Computed values

LiRhAl2 (Fm-3m) (+2% biaxial strain in the (001) plane) was studied in PET-OMat-S (machine-learned potential), where its lowest q = 0 optical phonon frequency ν_opt (minus sign if imaginary) equals 188.3 cm-1.

Within PBE0@PBE, ordered Mg0.25Zn0.75O (Amm2) (-3.6% biaxial strain in the (010) plane) is found to have a calculated smallest direct gap of 3.856 eV. When Mg0.25Zn0.75O (alloy, wurtzite, P63mc) is measured, the band gap is 3.8 eV (film, 300 K, optical absorption).

Within LDA, Cu2PbO2 (C2/c) (-2.25% biaxial strain in the (010) plane) is found to have an E_strained − E_unstrained of 4.314 meV atom⁻¹ and an avg. in-plane stress (+ = tension) of -2.233 GPa.

Within PBEsol, RhPt (R-3m) (-4.5% biaxial strain in the (10-10) plane) is found to have an atomic volume of 14 Å3/atom.

Within PBEsol, Co3Ni2Cu3Al8 (Pmm2) (at 10 GPa) is found to have an atomic volume of 11 Å3/atom.

Within PBE+U, Na2MnAlF7 (Imma) is found to have a net magnetization of 0.0 μB/atom.

Within PBEsol, Sr2NbSnO6 (P4/mmm) is found to have a density of electronic states g(E) within roughly 0.2 eV on either side of the Fermi level of 0.323 states/eV per atom.

rhombohedral chromium tribromide was studied in LDA, where its net magnetization equals 0.8 μB/atom. Experimentally, it has a saturation moment per atom of 0.75 μB.

Within MACE-MPA-0 (machine-learned potential), CdZnGeO4 (Imma) is found to have a compression modulus of 134 GPa.

ordered ScTa0.5Nb0.5N2 (P3m1) (+2.4% biaxial strain in the (11-20) plane) was studied in PBE, where its density of electronic states g(E) within roughly 0.4 eV on either side of the Fermi level equals 0.142 states/eV per atom and its avg. in-plane stress (+ = tension) equals 12.30 GPa.

Within PBE, CuPt-ordered InGaSb2 (R3m) (at 4 GPa) is found to have an atomic volume of 31 Å3/atom.

Within optB88-vdW, AlNb3 (R-3m) (on the lattice of AlMo3) is found to have a calculated electronic band gap of 0.0 eV. In experiments on unstrained AlNb3 (Pm-3n), the band gap is 0 eV (a metal, no gap).

vacancy-ordered double perovskite potassium hexachlorotitanate (Fm-3m) (+1.6% uniaxial strain along [110]) was studied in PET-OMAD-S (machine-learned potential), where its atomic volume equals 26 Å3/atom. As measured, unstrained K2TiCl6 (Fm-3m) has a volume of 26.08 Å³/atom (diffraction).

AgIn (P-6m2) was studied in PBE, where its density of electronic states g(E) within roughly 0.2 eV on either side of the Fermi level equals 0.281 states/eV per atom and its mean carrier speed at the Fermi energy equals 11.49 10⁵ m/s.

ordered Sc0.5In0.5N (C2/m) was studied in r2SCAN (remark: doubtful: it includes the strain energy of another functional's geometry), where its energy relative to the Cm ordering equals -5.560 meV atom⁻¹.

Within PBE, PbSiC2 (P63mc) is found to have a Hill shear modulus of 92.89 GPa, a Young's modulus E in the Hill approximation of 226.1 GPa, a C11 of 262.8 GPa, a C12 of 73.20 GPa and a C13 of 51.12 GPa.